{"compound": "rock salt nickel oxide", "system": "(110) surface plane, 4.5-Å-thick slab", "method": "DFT-PBE", "remark": "not the ground state", "minimum distance between any two atoms [Å]": 1.940}
{"compound": "Ag₂ZnSiSO₃", "space_group": "Pc", "method": "DFT-r2SCAN", "ρ [g/cc]": 5.544, "⟨dNN⟩ [Å]": 1.936, "lattice parameter along the a axis [Å]": 5.798, "b [Å]": 5.185, "c [Å]": 9.181, "conventional-cell β [°]": 122.4}
{"compound": "FeTaN₂", "space_group": "P6̄m2", "system": "(112̄0) surface plane, 4.4-Å-thick slab", "method": "DFT-PBE", "total magnetic moment per atom [μB per atom]": 0.59}
{"compound": "PdNiGe₂", "space_group": "P2₁/m", "system": "(010) surface plane, 7.1-Å-thick slab", "method": "DFT-PBE", "⟨dNN⟩ [Å]": 2.384, "slab thickness between the outermost nuclei [Å]": 5.344, "minimum distance between any two atoms [Å]": 2.313}
{"compound": "Hf2Ta3C5", "space_group": "Immm", "method": "DFT-PBEsol", "bulk modulus B0 [GPa]": 306}
{"compound": "TiAl3-type TaPd₃", "system": "(100) surface plane, 7.9-Å-thick slab", "method": "DFT-PBE", "electronic density of states near the Fermi level (within about 0.2 eV) [states/eV per atom]": 0.840}
{"compound": "Pt2AgCu4Al3", "space_group": "Cm", "method": "MACE-MPA-0 (machine-learned potential)", "lowest optical phonon frequency at Γ (imaginary shown as negative) [cm-1]": 66.41}
{"compound": "PbCd₄S₅", "space_group": "C2/m", "system": "(010) surface plane, 5.8-Å-thick slab", "method": "DFT-PBEsol", "electron affinity χ [eV]": 4.67}
{"compound": "InGa3O6", "space_group": "R3", "method": "DFT (LDA)", "remark": "doubtful: it includes the strain energy of another functional's geometry", "In₂O₃–Ga₂O₃ mixing energy (R3̄c endmembers as reference) [meV/atom]": 16.57}
{"compound": "LiAl₃", "space_group": "I4/mmm", "system": "(100) surface plane, 12.1-Å-thick slab", "method": "PW91", "remark": "doubtful: it includes the strain energy of another functional's geometry", "surface energy per unit area [J/m²]": 0.86}
{"compound": "Co₃NiSi₈", "space_group": "Pmmm", "system": "neutral vacancy on the Co sublattice (site 1 of 2), supercell of 24 atoms", "method": "RPBE", "electronic density of states near the Fermi level (within about 0.4 eV) [states/eV per atom]": 0.251}
{"compound": "diamond cubic Si", "space_group": "Fd-3m", "lab value": "volume 20.02 Å³/atom (diffraction)", "method": "DFT (LDA)", "atomic volume [Å3/atom]": 19.9}
{"compound": "zinc blende mercury telluride", "system": "(110) surface plane, 7.1-Å-thick slab", "lab value": "HgTe (F-43m): electron affinity 5.5 eV", "method": "HSEsol", "electron affinity χ [eV]": 4.19}
{"compound": "Si₃GeC₂O₂S₂", "space_group": "P1", "method": "DFT-PBE", "ρ [g/cc]": 2.748, "⟨dNN⟩ [Å]": 1.813, "lattice parameter along the a axis [Å]": 5.585, "b [Å]": 5.684, "c [Å]": 5.729, "average nearest-neighbor distance around Ge (CN = 2) [Å]": 1.866}
{"compound": "ordered AlP₀.₅Sb₀.₅", "space_group": "R3m", "system": "(112̄0) surface plane, 16.6-Å-thick slab", "method": "DFT-PBE", "VBM depth below vacuum [eV]": 4.73}
{"compound": "CsCl-type cesium auride", "system": "(110) surface plane, 15.5-Å-thick slab", "method": "PET-OMAD-S (machine-learned potential)", "surface energy per unit area [J/m²]": 0.17}
{"compound": "lithium niobite (LiNbO₂)", "system": "neutral interstitial O, 32-atom supercell, referenced to the pure elements", "method": "MACE-MPA-0+D3(BJ) (machine-learned potential)", "ΔEf [eV]": 0.43}
{"compound": "SnMoS₄", "space_group": "P6̄m2", "method": "PBE+D3(BJ)", "lattice parameter along the a axis [Å]": 3.367, "c [Å]": 11.88}
{"compound": "HfTiO4", "space_group": "Pmc21", "system": "N substituting for O (next to 2 Ti), 6.25% N", "method": "DFT-PBEsol", "lattice parameter along the a axis [Å]": 3.876, "b [Å]": 9.225, "c [Å]": 6.232, "mean dopant–neighbour distance over the 2 closest atoms [Å]": 1.881, "ΔV/V (per-atom volumes) [%]": 1.526}
{"compound": "W₂MoS₃Se₃", "space_group": "Cm", "system": "atomically thin sheet, 2-layer", "method": "PET-OMat-S+D3(BJ) (machine-learned potential)", "cleavage energy Ecl [J/m²]": 0.54}
{"compound": "ordered Hf₀.₅Zr₀.₅N", "space_group": "Pmmn", "system": "(001) surface plane, 16.5-Å-thick slab", "method": "DFT-PBE", "WF [eV]": 3.43}
{"compound": "zinc selenide", "space_group": "I4̄m2", "system": "with +1.2% equibiaxial strain applied parallel to (001)", "lab value": "unstrained ZnSe (sphalerite, F-43m): band gap 2.58 eV (at Γ)", "method": "r2SCAN+D3(BJ)", "theoretical largest spacing between adjacent energy levels near the Fermi level [eV]": 1.827, "theoretical E_LUMO − E_HOMO [eV]": 1.827}
{"compound": "LiSc", "space_group": "C2/m", "method": "DFT-PBEsol", "electronic density of states near the Fermi level (within about 0.4 eV) [states/eV per atom]": 1.332, "Drude plasma energy ħω_p averaged over directions [eV]": 2.580, "direction-averaged ρλ [10⁻¹⁶ Ω m²]": 13.94, "mixing enthalpy (reference states: Sc and Li, both in space group P63/mmc) [meV/atom]": 218.4}
{"compound": "In₃Ga₃PAs₅", "space_group": "P3m1", "method": "PET-OMat-S (machine-learned potential)", "single-crystal elastic constant C44 [GPa]": 26.25, "ν_VRH": 0.260, "Vickers hardness (empirical model) [GPa]": 4.591}
{"compound": "Nb3B2", "space_group": "P4/mbm", "method": "DFT-r2SCAN", "electronic density of states near the Fermi level (within about 0.4 eV) [states/eV per atom]": 0.288}
{"compound": "InAlN2", "space_group": "R-3m", "system": "(11-20) surface, 6.2 Å film", "lab value": "Al0.5In0.5N (alloy, wurtzite, P63mc): optical gap 2.56 eV (film, sputtered on sapphire, degenerate n-type 10^20-10^21 cm-3, Burstein-Moss shifted)", "method": "HSEsol", "theoretical band gap [eV]": 0.36}
{"compound": "ordered TiGe₀.₅Si₁.₅", "space_group": "C2", "method": "MACE-MPA-0 (machine-learned potential)", "atomic volume [Å3/atom]": 14.5}
{"compound": "pyrite-type iridium ditelluride", "method": "DFT-PBE", "electronic density of states near the Fermi level (within about 0.4 eV) [states/eV per atom]": 0.671}
{"compound": "Si₂GeN₄", "space_group": "P2₁/m", "system": "neutral vacancy on the Si sublattice (site 2 of 2), supercell of 28 atoms", "method": "DFT-PBE", "total spin magnetic moment of the cell [Bohr magnetons]": 4.001, "largest single-site spin moment (m_max) [Bohr magnetons]": 0.649}
{"compound": "alumina", "space_group": "R3̄", "system": "(112̄0) surface plane, 9.6-Å-thick slab", "method": "PBE0@PBE", "VBM depth below vacuum [eV]": 9.05}
{"compound": "LiAlS2", "space_group": "P3m1", "system": "(11-20) surface, 7.5 Å film", "method": "HSE03", "VBM depth below vacuum [eV]": 6.73}
{"compound": "TaSiAs", "space_group": "P4/nmm", "system": "substitutional Zr impurity at the Ta site, Zr doping level: 12.5%", "method": "DFT-r2SCAN", "electronic density of states near the Fermi level (within about 0.4 eV) [states/eV per atom]": 0.234}